First-principles data

| Compound | Space group | Case | Theory | Result | measured |
|---|---|---|---|---|---|
| TaCu | P4/nmm | - | GGA-PBE | lowest optical phonon at the zone centre (negative if imaginary) 106.8 cm⁻¹ | - |
| α-lead(II) oxide | - | - | rVV10 | lowest optical phonon at the zone centre (negative if imaginary) 81.88 cm⁻¹ | - |
| anatase TiO2 | I41/amd | +2.4% uniaxial strain along [001] | Buckingham (force field) | lowest optical phonon at the zone centre (negative if imaginary) 220.8 cm⁻¹ | - |
| orthorhombic Al-Co-Pt-Ni compound AlCoPtNi | Pmm2 | - | EAM (force field) | lowest optical phonon at the zone centre (negative if imaginary) 102.5 cm⁻¹ | - |
| 1T-hafnium diselenide | - | +3% biaxial strain in the (0001) plane, other dimensions held | CHGNet 0.3.0+D3(BJ) (machine-learned potential) | lowest optical phonon at the zone centre (negative if imaginary) 78.43 cm⁻¹ | - |
| Ruddlesden-Popper Sr2ZrO4 | I4/mmm | - | PET-OMAD-S (machine-learned potential) | lowest optical phonon at the zone centre (negative if imaginary) -41.58 cm⁻¹ | - |
| ThIr2Si2 | P4/nmm | +1.5% biaxial strain in the (001) plane | r2SCAN meta-GGA | lowest optical phonon at the zone centre (negative if imaginary) 73.30 cm⁻¹ | - |
| tetragonal ordered Sn0.5Ge0.25Si0.25 | P-4m2 | at 1.5 GPa | PBE+D3 | lowest optical phonon at the zone centre (negative if imaginary) 53.02 cm⁻¹ | - |
| rhombohedral thallium sodium fluoride (TlNaF2) | R-3m | - | SevenNet-0+D3(BJ) (machine-learned potential) | lowest optical phonon at the zone centre (negative if imaginary) 59.66 cm⁻¹ | - |
| cubic thallium hexafluorosilicate | Fm-3m | -1% biaxial strain in the (111) plane | GGA-PBEsol | lowest optical phonon at the zone centre (negative if imaginary) 43.39 cm⁻¹; mean electronic relative permittivity 2.667; long-wavelength refractive index (mean over directions) 1.633; birefringence (extraordinary less ordinary index) -0.002 | unstrained Tl2SiF6 (Fm-3m): refractive index 1.546 (powder, at 589 nm, grain immersion in white light) |
| ScInN2 | P4/mmm | at 4.5 GPa | SevenNet-0 (machine-learned potential) | lowest optical phonon at the zone centre (negative if imaginary) 153.2 cm⁻¹ | - |
| hexagonal ordered YGa0.5Al0.5O3 | P-6m2 | - | GGA-PBEsol | lowest optical phonon at the zone centre (negative if imaginary) 106.3 cm⁻¹; mean electronic relative permittivity 4.040; long-wavelength refractive index (mean over directions) 2.010; birefringence (extraordinary less ordinary index) -0.030 | - |